Calculated properties

In experiments on Ru2Ge3 (P-4c2), the band gap is 0.34 eV (tetragonal (high-temperature), high-temperature phase, from resistivity, resistivity vs temperature). high-temperature Ru₂Ge₃ (using the r²SCAN-relaxed structure) was studied in G0W0@r2SCAN, plus r2SCAN's shift by spin-orbit coupling, where its calculated smallest direct band-gap energy E_g,dir equals 0.62 eV.

Within HSE06 hybrid DFT, Li₂NbO₃ [P1̄] is found to have a calculated smallest direct band-gap energy E_g,dir of 0.79 eV.

Experimentally, BaV2O5(SeO3) (Pnma) has a band gap of 2.13 eV (powder, UV-vis diffuse reflectance). BaV2O5(SeO3) [Pnma] (on the r2SCAN structure) was studied in G0W0@r2SCAN, plus r2SCAN's shift by spin-orbit coupling, where its calculated smallest direct band-gap energy E_g,dir equals 3.45 eV.

double perovskite La₂MgTiO₆ (using the r²SCAN-relaxed structure) was studied in G0W0@HSE06, where its calculated smallest direct band-gap energy E_g,dir equals 5.65 eV.